## monoclinic RuIn23As7Te24Se [Cm]
r²SCAN+rVV10 results
volume: 33.3 Å³ per atom

## rhombohedral Ag2Ca3 [R-3]
BEEF-vdW results
volume: 30.8 Å³ per atom

## triclinic GeSiS3 [P1]
r2SCAN meta-GGA results
volume: 26.0 Å³ per atom

## monoclinic AuY3O6 [C2/m]
r2SCAN meta-GGA results
volume: 14.3 Å³ per atom

## tetragonal BeZnGe2N4 [I-4]
r2SCAN meta-GGA results
volume: 10.3 Å³ per atom

## tetragonal CuNdLi2OSe2 [P4/nmm]
r²SCAN+rVV10 results
volume: 17.3 Å³ per atom

## Ni3SnN [Pm-3m]
r2SCAN meta-GGA results
volume: 11.6 Å³ per atom

## Na5Li(O2)(SO4)2 [I4mm]
r2SCAN meta-GGA results
volume: 12.3 Å³ per atom

## Hf2Zr3TaC3N3 [P2/m]
DFT (PBEsol) results
volume: 11.8 Å³ per atom

## monoclinic Zn3Pt [Cm]
r2SCAN meta-GGA results
volume: 14.4 Å³ per atom

## tetragonal Al3CuPN5 [P-421m]
r2SCAN meta-GGA results
volume: 10.0 Å³ per atom

## CdRh2S4 [Fd-3m]
r²SCAN+rVV10 results
volume: 18.8 Å³ per atom

## monoclinic Cu7PbCa8F32 [P2]
r²SCAN+U results
volume: 12.9 Å³ per atom

## trigonal Ag6V2C [P-3m1]
r2SCAN meta-GGA results
volume: 15.2 Å³ per atom

## monoclinic Ta2Ti2NaN5 [C2/m]
DFT (PBEsol) results
volume: 10.1 Å³ per atom

## Na11CuSi12O12N12 [P1]
r²SCAN+rVV10 results
volume: 11.4 Å³ per atom

## cubic Cu4MgSc [F-43m]
r2SCAN meta-GGA results
volume: 14.3 Å³ per atom

## monoclinic W12Y11SbO48 [Cm]
r²SCAN+U results
volume: 13.0 Å³ per atom

## anti-CdCl2-type cesium oxide
HSE06+D3 results
volume: 30.7 Å³ per atom
measured: volume 33.10 Å³/atom (diffraction)

## trigonal Ag4Pt5B [P31m]
r2SCAN meta-GGA results
volume: 15.2 Å³ per atom

## monoclinic ZnMg2Te3 [C2/m]
r²SCAN+rVV10 results
volume: 31.4 Å³ per atom

## ZnBe3Se4 [Pmn21]
r²SCAN+rVV10 results
volume: 18.3 Å³ per atom

## monoclinic BiLuLaLiO6 [P21]
r2SCAN meta-GGA results
volume: 13.2 Å³ per atom

## MgNi14In4SbN4 [P21/m]
revTPSS results
volume: 11.8 Å³ per atom